Computed values

In the lab, Ba2BiTaO6 (R-3) shows a band gap of 3.2 eV (film, 40 nm, optical absorption).
Task: estimate the GGA-PBEsol result for monoclinic Ba₂BiTaO₆ in C2/m.
Answer: theoretical minimum direct band gap 2.490 eV